Simulation summary

| Formula | Space group | Case | Functional | Remark | Result | expt. |
|---|---|---|---|---|---|---|
| Ag26MgF27 | Fm-3m | (111) facet | r2SCAN | perhaps lowered by a distortion | γ_surf 0.53 J/m2 | - |
| ordoñezite (zinc antimonate) | - | - | r²SCAN+rVV10 | - | elongation of the Wulff polyhedron 1.24; flatness of the equilibrium crystal shape 1; percentage of total facet area from the dominant form in the equilibrium morphology 29 %; area-weighted mean surface energy from the Wulff construction 1.65 J/m2; energy of formation for a particle 5 nanometres in size -1.527 eV atom⁻¹; particle sphericity from the Wulff construction 0.948 | - |
| RbPtSi | Pnma | - | r2SCAN | - | net magnetic moment μ 0.00 Bohr magnetons per atom | - |
| monoclinic ZrO2 | P21/c | - | HSE06 | - | calculated Eg^dir 5.26 eV | smallest direct gap = 5.3 eV (monoclinic, electron energy loss spectroscopy) |